Crystal, Space group, System, Theory, Remark, Result, experiment
Ag2HgSnS3Se, Cm, "P dopant on a S site (site 1 of 2), on 1 of 12 sublattice sites", HSE03, -, calculated widest gap near the Fermi level 0.467 eV; calculated gap between filled and empty levels 0.467 eV; net spin moment of the cell 1 μB; largest spin moment on one atom 0.347 μB, -
ordered Hf0.25Zr0.75SSe, P1, "neutral Se self-interstitial, 24-atom supercell", rVV10, doubtful: it relaxed to a cell whose proportions differ from the given one's by over 8%, calculated widest gap near the Fermi level 0.350 eV; calculated gap between filled and empty levels 0.350 eV, -
H2CdO2, Cm, -, HSE06, -, calculated widest gap near the Fermi level 3.429 eV; calculated gap between filled and empty levels 3.429 eV, "H2CdO2 (P-3m1): band gap = 4.45 eV (nanostructure, 40 nm, optical absorption)"
YCuOSe, P4/nmm, "Li dopant on a Cu site, on 1 of 8 sublattice sites", r2SCAN+D3(BJ)-ATM, -, calculated widest gap near the Fermi level 1.978 eV; calculated gap between filled and empty levels 1.978 eV, "undoped YCuOSe (P4/nmm): optical gap = 2.58 eV (polycrystal, bulk)"
Ga3Al4P6As, Cm, "neutral Al vacancy (site 1 of 4), 28-atom cell", HSE06, "doubtful: the moment doesn't fit the electron count, so bands are partly filled on this k-mesh", calculated widest gap near the Fermi level 1.136 eV; calculated gap between filled and empty levels 0.000 eV; net spin moment of the cell 2 μB; largest spin moment on one atom 0.430 μB, -
Cu2InAlSSe3, P1, -, B3PW91, -, calculated widest gap near the Fermi level 1.823 eV; calculated gap between filled and empty levels 1.823 eV, -
rubidium gold zinc sulfide (RbAuZnS2), Cmme, "neutral Rb vacancy, 30-atom supercell", LDA, -, calculated widest gap near the Fermi level 1.972 eV; calculated gap between filled and empty levels 0.000 eV, -
K2NaCoN6O12, Fm-3, "neutral Co antisite on the N site, 44-atom supercell", r2SCAN+rVV10, -, calculated widest gap near the Fermi level 1.281 eV; calculated gap between filled and empty levels 1.281 eV, -
RbLiZnSe2, I-4m2, -, HSE06, -, calculated widest gap near the Fermi level 2.864 eV; calculated gap between filled and empty levels 2.864 eV, -
SbAuF6, P-1, -, HSE06, -, calculated widest gap near the Fermi level 2.890 eV; calculated gap between filled and empty levels 2.890 eV, -
ordered In0.375Al0.625P0.125As0.875, Pm, "neutral As antisite on the In site (site 2 of 3), 32-atom supercell", HSE06, -, calculated widest gap near the Fermi level 0.458 eV; calculated gap between filled and empty levels 0.458 eV, -
calcium lead hafnium oxide (CaPbHf2O6), Imm2, "neutral Ca antisite on the Pb site, 40-atom supercell", r2SCAN, -, calculated widest gap near the Fermi level 4.014 eV; calculated gap between filled and empty levels 4.014 eV, -
BaTiO3 (barium titanate), C2221, "Pd dopant on a Ti site (site 1 of 2), on 1 of 6 sublattice sites", HSE06, -, calculated widest gap near the Fermi level 3.095 eV; calculated gap between filled and empty levels 3.095 eV, "BaTiO3 (perovskite): band gap = 3.2 eV (approximate, undoped)"
ordered In0.25Al0.75P0.5Sb0.5, Cmm2, -, r2SCAN, -, calculated widest gap near the Fermi level 0.869 eV; calculated gap between filled and empty levels 0.869 eV, -
alpha-rhombohedral boron, -, "substitutional Be (6-fold site), with 2.08% beryllium", MS0, -, calculated widest gap near the Fermi level 1.252 eV; calculated gap between filled and empty levels 0.209 eV, "undoped B (phase not stated): band gap = 1.6 eV (298 K, indirect)"
ordered ZnSe0.4Te0.6, Imm2, "neutral Te antisite on the Se site, 30-atom supercell", evGW0@r2SCAN, -, calculated widest gap near the Fermi level 2.246 eV; calculated gap between filled and empty levels 2.246 eV, -
ordered ZnSiP1.5As0.5, C2, "S dopant on an As site, on 1 of 4 sublattice sites", WC, -, calculated widest gap near the Fermi level 1.087 eV; calculated gap between filled and empty levels 0.000 eV, -
InGa5N2As4, Pm, "Sb substituting for As (site 3 of 4), 1 in 8", PBE0, doubtful, calculated widest gap near the Fermi level 0.283 eV; calculated gap between filled and empty levels 0.283 eV, -
BaCrP2O7, P-1, -, DD-RSH-CAM, -, calculated widest gap near the Fermi level 7.606 eV; calculated gap between filled and empty levels 7.606 eV; largest spin moment on one atom 3.417 μB, -
HfSiO4 (hafnium silicate), I41/amd, -, DD-r2SCANH, -, calculated widest gap near the Fermi level 8.617 eV; calculated gap between filled and empty levels 8.617 eV, HfSiO4 (amorphous): band gap = 6.0 eV
Ba3Ga3Si2NbO14, P321, "La dopant on a Ba site, on 1 of 6 sublattice sites", HSE06, -, calculated widest gap near the Fermi level 5.015 eV; calculated gap between filled and empty levels 0.000 eV, -
Cd7SSe2Te4, Cm, "neutral Cd vacancy (site 4 of 7), 28-atom supercell", HSE06, "doubtful: the moment doesn't fit the electron count, so bands are partly filled on this k-mesh", calculated widest gap near the Fermi level 1.233 eV; calculated gap between filled and empty levels 0.000 eV; net spin moment of the cell 1.5 μB; largest spin moment on one atom 0.421 μB, -
silver manganese tin sulfide (Ag2MnSnS4), I-4, -, HSE12s, -, calculated widest gap near the Fermi level 1.930 eV; calculated gap between filled and empty levels 1.930 eV; largest spin moment on one atom 4.501 μB, Ag2MnSnS4 (monoclinic): band gap = 2.0 eV
CsRbLi4Sb2, Pmm2, -, TASK, -, calculated widest gap near the Fermi level 2.631 eV; calculated gap between filled and empty levels 2.631 eV, -
scheelite SrWO4, I41/a, "Hf substituting for W, 25% Hf", GW (G0W0@r2SCAN), "doubtful: the cells may differ in a second way, such as a distortion that only some of them made, so their differences needn't come from the stated change", calculated widest gap near the Fermi level 3.804 eV; calculated gap between filled and empty levels 1.648 eV, -
ordered Mg0.25Hg0.75Se0.5Te0.5, Pmm2, "neutral Te vacancy (next to 2 Hg and 2 Mg), 32-atom supercell", HSE06, -, calculated widest gap near the Fermi level 1.027 eV; calculated gap between filled and empty levels 1.027 eV, -
MgCN2 (magnesium cyanamide), R-3m, "Er dopant on a Mg site, on 1 of 16 sublattice sites", HSE06+SOC, doubtful, "calculated widest gap near the Fermi level 1.447 eV; net spin moment of the cell 1.7 μB; largest spin moment on one atom 1.786 μB; largest orbital moment on one atom, in size 1.822 μB", -
ordered CaSe0.8Te0.2, I4/m, "neutral interstitial H atom, 30-atom supercell", SCAN+rVV10, -, calculated widest gap near the Fermi level 1.269 eV; calculated gap between filled and empty levels 0.965 eV, -
SiO2 (silica), P1, "Au dopant on a Si site (site 2 of 4), on 1 of 8 sublattice sites", HSE06, -, calculated widest gap near the Fermi level 2.793 eV; calculated gap between filled and empty levels 2.393 eV; net spin moment of the cell 1 μB; largest spin moment on one atom 0.578 μB, undoped SiO2 (phase not stated): band gap = 9.0 eV (300 K)
V2O3F3, P1, -, HSE03, doubtful: the cell isn't fully relaxed, calculated widest gap near the Fermi level 2.865 eV; calculated gap between filled and empty levels 2.865 eV; largest spin moment on one atom 0.776 μB, -
ordered MgS0.2Se0.8, Immm, "As dopant on a S site, on 1 of 7 sublattice sites", HSE06, -, calculated widest gap near the Fermi level 1.400 eV; calculated gap between filled and empty levels 1.003 eV; net spin moment of the cell 1 μB; largest spin moment on one atom 0.436 μB, -
calcium tin nitride (CaSnN2), I-42d, "C dopant on a N site, on 1 of 16 sublattice sites", HISS, -, calculated widest gap near the Fermi level 2.446 eV; calculated gap between filled and empty levels 2.446 eV; net spin moment of the cell 1 μB; largest spin moment on one atom 0.576 μB, undoped CaSnN2 (R-3m): band gap = 2.3 eV (UV-vis diffuse reflectance)